Simulation summary

formula; symmetry; case; method; remark; result; experimental value
CoNiSi4; R-3m; -; r²SCAN; -; "lattice parameter a 3.770 Å; unit-cell parameter c 18.48 Å"; -
ordered Ge0.25Si0.75; P3m1; -; r²SCAN; -; "lattice parameter a 3.866 Å; unit-cell parameter c 6.391 Å"; -
MoSeTe; P-6m2; Cr substituting for Mo (next to 3 Se and 3 Te), 25% Cr; rev-vdW-DF2; doubtful; "lattice parameter a 3.399 Å; unit-cell parameter c 26.95 Å; mean dopant–neighbour distance over the 6 closest atoms 2.546 Å; volumetric strain based on volume per atom -1.754 %"; -
Mg2PCl; R3m; Te_Cl, 1/7 substitution; PBE; -; "lattice parameter a 4.221 Å; unit-cell parameter c 20.88 Å; mean dopant–neighbour distance over the 4 closest atoms 2.815 Å; volumetric strain based on volume per atom 3.216 %"; -
Hf2Nb2C2PN; I4/mmm; -; r²SCAN; -; "lattice parameter a 4.729 Å; unit-cell parameter c 9.278 Å"; -
Cs2SnClI5; I4mm; -; PBEsol; -; "lattice parameter a 8.131 Å; unit-cell parameter c 11.36 Å; ρ 4.665 g/cm3; nearest-neighbor distance averaged over all atoms 3.034 Å; mean Cs–neighbor distance (12 nearest neighbors) 4.051 Å"; -
TiSSe; -; As_S in a sheet, 1/12 substitution; PBEsol; -; "lattice parameter a 3.414 Å; thickness excluding van der Waals radii 3.177 Å; mean dopant–neighbour distance over the 3 closest atoms 2.493 Å; relative variation of the area per atom 0.028 %"; -
ordered Ga0.5Al1.5O3; R3; Pb_Al (site 2 of 3), 1/12 substitution; PBEsol; -; "lattice parameter a 4.914 Å; unit-cell parameter c 13.29 Å; mean dopant–neighbour distance over the 6 closest atoms 2.249 Å; volumetric strain based on volume per atom 4.695 %"; -
ordered Al0.5Ga0.5N; P3m1; -; PBEsol; -; "lattice parameter a 3.147 Å; unit-cell parameter c 15.28 Å"; -
NiAl2; P21/m; -; PBE; -; "lattice parameter a 4.462 Å; b-axis lattice constant 2.805 Å; unit-cell parameter c 6.576 Å; ρ 4.551 g/cm3; nearest-neighbor distance averaged over all atoms 2.500 Å; β angle of the conventional unit cell 92.54 degrees"; -
layered Li2MnO3; C2/m; Pt_Li (site 2 of 3), 1/12 substitution; LDA; -; "lattice parameter a 4.885 Å; b-axis lattice constant 8.498 Å; unit-cell parameter c 4.978 Å; mean dopant–neighbour distance over the 6 closest atoms 2.094 Å; volumetric strain based on volume per atom 4.492 %"; -
MgZn3O4; Cm; -; PBEsol; -; "lattice parameter a 11.81 Å; b-axis lattice constant 3.255 Å; unit-cell parameter c 5.609 Å; ρ 4.980 g/cm3; nearest-neighbor distance averaged over all atoms 1.969 Å; β angle of the conventional unit cell 118.4 degrees"; -
1T-HfSe2; P-3m1; -; PBE+D3(BJ); -; "lattice parameter a 3.720 Å; unit-cell parameter c 6.085 Å"; a = 3.75 Å (hexagonal)
zinc-blende CdSe; F-43m; Al_Cd, 1/16 substitution; PBEsol; -; "lattice parameter a 6.067 Å; mean dopant–neighbour distance over the 4 closest atoms 2.447 Å; volumetric strain based on volume per atom -0.286 %"; -
ordered KCl0.5Br0.5; R-3m; Se_Cl, doped with 25% selenium; LDA; -; "lattice parameter a 4.489 Å; unit-cell parameter c 21.30 Å; mean dopant–neighbour distance over the 6 closest atoms 3.164 Å; volumetric strain based on volume per atom 2.438 %"; -
milotaite (PdSbSe); -; -; PBEsol; -; lattice parameter a 6.312 Å; a = 6.324 Å (X-ray diffraction)
ordered Sc0.5In0.5N; C2/m; -; PBEsol; -; "lattice parameter a 10.69 Å; b-axis lattice constant 3.232 Å; unit-cell parameter c 5.567 Å"; -
Hf3As2S3; P-62m; -; PBEsol; -; "lattice parameter a 7.103 Å; unit-cell parameter c 3.623 Å; ρ 8.197 g/cm3; nearest-neighbor distance averaged over all atoms 2.559 Å; min. internuclear distance 2.467 Å"; -
RuCoAl4; R-3m; Ge substituting for Al (4-fold site), 25% Ge; PBE; -; "lattice parameter a 4.085 Å; mean dopant–neighbour distance over the 4 closest atoms 2.448 Å; volumetric strain based on volume per atom 0.125 %"; -
NbSnS2; P6_3/mmc; -; r²SCAN; -; "lattice parameter a 3.340 Å; unit-cell parameter c 17.41 Å"; a = 3.324, c = 17.37 Å (hexagonal, Sn-intercalated NbS2)
Na4HgP2; R-3m; As_P, 1/8 substitution; r²SCAN; -; "lattice parameter a 4.980 Å; unit-cell parameter c 25.63 Å; average distance from the dopant site to its nearest neighbor 2.482 Å; volumetric strain based on volume per atom 1.003 %"; -
face-centered cubic Ag; -; Cd_Ag, 1/27 substitution; r²SCAN; -; "lattice parameter a 4.113 Å; mean dopant–neighbour distance over the 12 closest atoms 2.917 Å; volumetric strain based on volume per atom 0.488 %"; -
Mg4Zn3O7; R-3m; Al substituting for Zn (site 2 of 2), 11.1% Al; PBE; -; "lattice parameter a 3.038 Å; unit-cell parameter c 52.05 Å; mean dopant–neighbour distance over the 6 closest atoms 1.973 Å; volumetric strain based on volume per atom 0.518 %"; -
GaAlP2; P3m1; -; PBEsol; -; "lattice parameter a 3.849 Å; unit-cell parameter c 6.327 Å"; -